According to DFT-r2SCAN, monoclinic Hg2Mo4Te3Se5 (space group No. 6) has an electronic permittivity of 14.03.

According to optB86b-vdW, trigonal Pd3W4S14 (space group No. 149) has a volume of 19.5 Å³/atom.

At the isotropic Eliashberg theory in PBEsol level, Cu4CdIn (space group F-43m) shows a superconducting temperature by isotropic Eliashberg theory of 0.2 K.

At the DFT-r2SCAN level, Pd2AuBi (space group Fm-3m) shows a formation energy of -0.19 eV/atom.

Experiment gives PbV2O6 (Pnma) a band gap of 2.6 eV. According to DFT-HSE06, PbV2O6 (space group R3m) has a calculated band gap of 2.94 eV.

At the AMSET in r2SCAN with spin-orbit coupling level, rhombohedral KSbTe2 (space group No. 166) (temperature: 600, carriers: holes, doping: 19) shows a Seebeck coefficient with 10¹⁹ holes per cm³ at 600 K by AMSET of 587 μV/K.

According to r2SCAN+rVV10, orthorhombic Cs3AuCN2 (space group No. 47) has a density of 5.04 g/cm³, an energy above competing phases of 24 meV/atom and a cohesive energy of 3.86 eV/atom.

According to PBEsol with the coupling to phonons, tetragonal TiNbCN (space group No. 123) has a Sommerfeld coefficient γ of 6.31 mJ/(mol K²).

At the r2SCAN+rVV10 level, HgSb2S4 (space group C2/m) (remark: without LO-TO splitting) shows a highest zone-center phonon of 352 cm-1.

At the r2SCAN+rVV10 level, tetragonal TlAg2AlSe4 (space group No. 82) shows a density of 5.99 g/cm³, an energy above competing phases of 31 meV/atom and a cohesive energy of 3.36 eV/atom.

At the a calculation of masses (PBEsol's bands fitted to HSE06's, with spin-orbit coupling) level, WS2 (space group P63/mmc) shows an assured complexity factor of the holes in HSE06 of 1 and an assured density-of-states mass of the holes in HSE06 of 0.54 mₑ.

According to an optimally tuned hybrid (PBE-based), rhombohedral Rb2Th2P3F (space group No. 166) has a tuned share of exact exchange at short range of 14.3 % and a spread of the Wannier function that it's tuned on of 3.57 Å².

At the r2SCAN+rVV10 level, Ba2MgH6 (space group P-3m1) shows a change of the mean refractive index with pressure of 11.29 10⁻³ per GPa, a largest stress-optic coefficient of 3.5 per TPa, a largest acousto-optic figure of merit for longitudinal sound of 3.89 10⁻¹⁵ s³/kg and a largest Brillouin figure n⁷p²/ρv of 175.2 10⁻⁹ m² s/kg.

At the r2SCAN+rVV10 level, RbNbBr3Cl3 (space group R3) shows a formation energy of -1.54 eV/atom.

When MoS2 (P63/mmc) is measured, the volume is 17.73 Å³/atom (diffraction). According to r2SCAN+D4, 2H-molybdenum disulfide has a volume of 18.2 Å³/atom.

At the DFT-r2SCAN level, orthorhombic NaHfF5 (space group No. 63) shows an electronic permittivity of 2.05, a lowest optical vibration at Γ of 45 cm⁻¹ and a highest vibration at Γ, with the longitudinal shift of 615 cm⁻¹.